When CaC2 (P-1) is measured, the volume is 16.32 Å³/atom (diffraction). With r2SCANh, we obtain for CaC2-III in C2/m a volume of 16.1 Å³/atom.

Experimentally, O2 Sn1 (P42/mnm) has an ionisation energy of 7.9 eV. With r2SCAN+rVV10, we obtain for the (110) face of O2 Sn1 in Pbcn an ionization energy of 7.33 eV.

Calculations on Al1 Si1 W1 in Fdd2 with r²SCAN yield a shear modulus of 121 GPa and a Young's modulus of 303 GPa.

With HSE06, we obtain for Ba1 K1 O12 Sr1 Ti4 Y1 in Pmm2 a computed least direct gap of 3.90 eV, a computed band gap with spin-orbit coupling of 3.88 eV, a density of 4.75 g/cm³ and an energy above competing phases of 34 meV/atom.

With r²SCAN, we obtain for 8H-SiC an energy above competing phases of -297 meV/atom.

Calculations on Cr7 Ge1 Hf1 N32 Zn23 in Cm with HSE06 yield a computed band gap of 2.08 eV.

Calculations on Hg2Mo2O7 in P-1 with r2SCAN+rVV10 yield a bulk modulus of 56 GPa.

Calculations on Mn4NiBi2 in I4/mcm with r²SCAN yield a computed band gap of 0.00 eV.

With r2SCAN+rVV10, we obtain for Ge(SO4)(SeO3) in P-3 a volume of 12.3 Å³/atom.

With r2SCAN+rVV10, we obtain for Sc9Bi5O5 in C2/m a density of 6.88 g/cm³, an energy above competing phases of 45 meV/atom, a cohesive energy of 5.55 eV/atom and a states at Fermi level of 0.31 per eV per atom.

Calculations on a phosphorus-for-sulfur substitution (P_S) in K2 Pd1 S12 Si5 in P4/mbm with the study of a defect (r2SCAN, against HSE06's band edges) yield a peak energy of the acceptor's emission of 1.47 eV and a defect's formation energy in mid-gap, under the growth that favours it of 2.12 eV.

With G0W0@r2SCAN, we obtain for O2 Sn1 Sr1 in Pmmn (start: r²SCAN) a least direct gap by G0W0 from r2SCAN of 2.45 eV and an excess of the least direct gap over the band gap by G0W0 from r2SCAN of 0.08 eV.

With r²SCAN, we obtain for Ba38 O39 in I4/m a shear modulus of 30 GPa and a Young's modulus of 79 GPa.

With r2SCAN+U, we obtain for Ho5 Mn2 O12 in C2/m a volume of 12.4 Å³/atom.

Calculations on the (110) face of Co1 Fe1 Si2 in P21 with r²SCAN yield a surface energy of 2.23 J/m2.

Calculations on the (01-1) surface of Gd16Si8O37 in P1 with r²SCAN yield a surface energy of 1.02 J/m2.

With GGA-PBEsol, we obtain for As8 Mo9 V1 in P4/m a shear modulus of 90 GPa and a Young's modulus of 228 GPa.

Calculations on Ag2 Cd1 S3 Se1 Si1 in Cm with HSE06 yield an energy of formation of -0.54 eV/atom.

With HSE06, we obtain for As1 Bi1 Li1 Na1 Sr4 Te2 in Pmmn a computed band gap of 1.64 eV.

Calculations on the (111) face of Ag1 Ca2 Si3 in Fmmm with r²SCAN (remark: on (111), N next to Ag and Ca, H to Ca and Si) yield a barrier to splitting gaseous NH3 in r2SCAN of 0.19 eV, a barrier to splitting adsorbed NH3 in r2SCAN of 1.02 eV and a transition-state energy for splitting NH3 in r2SCAN of 0.19 eV.

Calculations on Mg2CdSe3 in P-3m1 with r²SCAN yield an energy of formation of -1.18 eV/atom.

Calculations on the (01-18) face of Co1 Mn3 Ti2 V2 in R-3m with r²SCAN yield a work function of 4.45 eV.

Calculations on Ir16 O48 Sr7 Zn1 in Cm with r²SCAN yield a bulk modulus of 95 GPa.

With HSE06, as a correction to r2SCAN+rVV10, we obtain for the (010) surface of Hg2ZnTe3 in Cc (remark: about 0.3 eV less on a face of like energy) an ionisation energy by HSE06 of 5.28 eV and an electron affinity by HSE06 at the most stable face of 4.50 eV.

With r²SCAN, we obtain for B1 Be1 Co47 Si23 in Pm (remark: the magnetic order is undecided) a largest atomic moment of 1.18 μB, a magnetisation of 0.55 T, a size of the spin polarisation at Fermi level of 27 % and a lead of parallel spins over the best other order of 3 meV per magnetic atom.

With r²SCAN, we obtain for B1 C1 Hf2 in Cmcm a net moment of 0.00 μB/atom.

With r²SCAN, we obtain for Ti(CO3)2 in P-3 a net moment of 0.00 μB/atom.

Calculations on Cs2Ba3W3Re2O20 in I41/a with HSE06 yield a computed least direct gap of 4.80 eV.

With r2SCAN+rVV10, we obtain for the (210) surface of Hg4BeSe5 in I-4 a surface energy of 0.36 J/m2.

With r2SCAN+U, we obtain for the (111) face of Ba1 Fe2 La2 O7 in P42/mnm a surface energy of 1.13 J/m2.

Calculations on Be1 Ga2 Se4 in I-4 with DD-r2SCANH with spin-orbit coupling yield a computed band gap of 3.08 eV.

Calculations on Cs2Ba2SrO4 in R-3m with r2SCAN+rVV10 yield a volume of 23.2 Å³/atom.